{"compound": "Fe5PtPdNi3", "space_group": "P4mm, tetragonal", "method": "PET-OMat-S (machine-learned potential)", "atomic volume [Å3/atom]": 12}
{"compound": "Pt7LiCu4", "space_group": "Pmm2, orthorhombic", "method": "SevenNet-0 (machine-learned potential)", "remark": "without LO-TO splitting", "highest optical phonon frequency at Γ [cm⁻¹]": 375}
{"compound": "Hg4Zn2S3Te3", "space_group": "P3m1, trigonal", "system": "at a pressure of 3 GPa", "method": "r²SCAN", "atomic volume [Å3/atom]": 27}
{"compound": "CaFe7O12", "space_group": "Im-3, cubic", "method": "GGA-PBEsol", "remark": "not the ground state", "n at 589 nm": 2.391, "n at 193 nm": 1.531}
{"compound": "C4H6N2Se3", "space_group": "P21/c", "method": "r2SCAN+D4", "remark": "doubtful: it includes the strain energy of another functional's geometry", "formation energy from the elements [eV atom⁻¹]": 0.1}
{"compound": "NaCaIrH6", "space_group": "P4/nmm, tetragonal", "method": "LDA", "atomic volume [Å3/atom]": 10}
{"compound": "MnCu3Zn4", "space_group": "P4/mmm, tetragonal", "method": "r²SCAN", "remark": "doubtful: it relaxed to a cell whose proportions differ from the given one's by over 8%", "mean density of states in a window of roughly ±0.2 eV centred on EF [states/eV per atom]": 0.303, "spin polarization near EF [%]": -13.87, "maximum local spin moment [μ_B]": 3.767}
{"compound": "Mg6SnO8", "space_group": "Fm-3m", "method": "vdW-DF-cx", "modulus of rigidity (Hill average) [GPa]": 97.65, "Young's modulus E in the Hill approximation [GPa]": 233.5, "elastic stiffness coefficient c11 [GPa]": 231.1, "elastic stiffness coefficient c12 [GPa]": 76.08, "elastic stiffness coefficient c44 [GPa]": 114.0}
{"compound": "HfBi", "space_group": "P213, cubic", "method": "HSE12", "computed bandgap [eV]": 0.0}
{"compound": "InFeIr2", "space_group": "Fm-3m, cubic", "method": "PBEsol+SOC", "net magnetic moment μ [μB per atom]": 1.1}
{"compound": "Mg3Ag2P2S", "space_group": "P4/mmm, tetragonal", "system": "at a pressure of 12 GPa", "method": "r²SCAN", "relative change in volume ΔV/V0 [%]": -10.85}
{"compound": "ZrMo2O8", "space_group": "P-3m1", "system": "+2% uniaxial strain along [1-100]", "method": "HSE06+D3", "unit-cell edge length a [Å]": 5.945, "c lattice constant [Å]": 5.964, "calculated density [g/cm3]": 3.791, "mean nearest-neighbour distance [Å]": 1.772, "shortest center-to-vertex distance in the Zr coordination polyhedron [Å]": 2.075, "first-shell Zr bond distance (max.) [Å]": 2.086, "observed": "unstrained ZrMo2O8 (phase not stated): density = 3.9 g/cm³"}
{"compound": "KNbS3", "space_group": "Amm2, orthorhombic", "system": "uniaxially strained by -1.2% along [001]", "method": "GGA-PBEsol", "strain averaged over the two transverse directions [%]": 0.321}
{"compound": "La9Co2NiBi3", "space_group": "P-3m1", "system": "+1.2% uniaxial strain along [1-100]", "method": "PET-MAD-S 1.6 (machine-learned potential)", "E_strained − E_unstrained [meV per atom]": 0.555, "uniaxial stress σ (positive in tension) [GPa]": 0.495}
{"compound": "Sr2Y2O5", "space_group": "P4/mmm", "method": "GGA-PBEsol", "remark": "without LO-TO splitting", "highest optical phonon frequency at Γ [cm⁻¹]": 707}
{"compound": "AgTlTe2", "space_group": "I-42d, tetragonal", "method": "PET-MAD-S 1.6 (machine-learned potential)", "formation energy from the elements [eV atom⁻¹]": -0.2, "observed": "AgTlTe2 (I-4m2): formation enthalpy = -71.51 kJ/mol, or -0.1853 eV/atom (298 K, EMF)"}
{"compound": "FeCoPt2Ni2", "space_group": "P-6m2, hexagonal", "method": "GGA-PBEsol", "unit-cell edge length a [Å]": 4.057, "c lattice constant [Å]": 5.192, "calculated density [g/cm3]": 13.96, "mean nearest-neighbour distance [Å]": 2.423, "shortest center-to-vertex distance in the Ni coordination polyhedron [Å]": 2.342, "first-shell Ni bond distance (max.) [Å]": 2.681}
{"compound": "BaAgBi", "space_group": "P63/mmc, hexagonal", "system": "biaxial ε∥ = +3%, (11-20) plane", "method": "GGA-PBEsol", "unit-cell edge length a [Å]": 5.011, "c lattice constant [Å]": 9.396, "calculated density [g/cm3]": 7.564, "mean nearest-neighbour distance [Å]": 3.116, "shortest center-to-vertex distance in the Ba coordination polyhedron [Å]": 3.658, "first-shell Ba bond distance (max.) [Å]": 3.785, "observed": "unstrained BaAgBi (P63/mmc): a = 4.949, c = 9.132 Å (powder XRD)"}
{"compound": "cadmium germanium arsenide", "space_group": "I-42d, tetragonal", "system": "with the lattice vectors of CdGeP2", "method": "PBEsol+D3(BJ)", "computed lowest direct bandgap [eV]": 0.276, "observed": "unstrained CdGeAs2 (I-42d): band gap = 0.56 eV (295 K, infrared transmission)"}
{"compound": "InAl5P2As4", "space_group": "P3m1, trigonal", "system": "-1.5% (0001) biaxial strain, out-of-plane dimension fixed", "method": "HLE17", "computed bandgap [eV]": 1.6}
{"compound": "YInSe3", "space_group": "R3m, rhombohedral", "method": "PET-OMAD-S+D3(BJ) (machine-learned potential)", "remark": "without LO-TO splitting", "highest optical phonon frequency at Γ [cm⁻¹]": 249}
{"compound": "Gd3Si2", "space_group": "P4/mbm, tetragonal", "method": "PET-OMat-S (machine-learned potential)", "modulus of rigidity (Hill average) [GPa]": 33.73, "Young's modulus E in the Hill approximation [GPa]": 84.43, "elastic stiffness coefficient c11 [GPa]": 109.8, "elastic stiffness coefficient c12 [GPa]": 36.89, "elastic stiffness coefficient c13 [GPa]": 36.67, "elastic stiffness coefficient c33 [GPa]": 76.90}
{"compound": "InAl4Sb2As3", "space_group": "I-4m2", "method": "r2SCAN+SOC", "electron effective mass [m_e]": 0.15}
{"compound": "Cu4SnSb", "space_group": "P4mm, tetragonal", "method": "GGA-PBEsol", "remark": "without LO-TO splitting", "highest optical phonon frequency at Γ [cm⁻¹]": 199}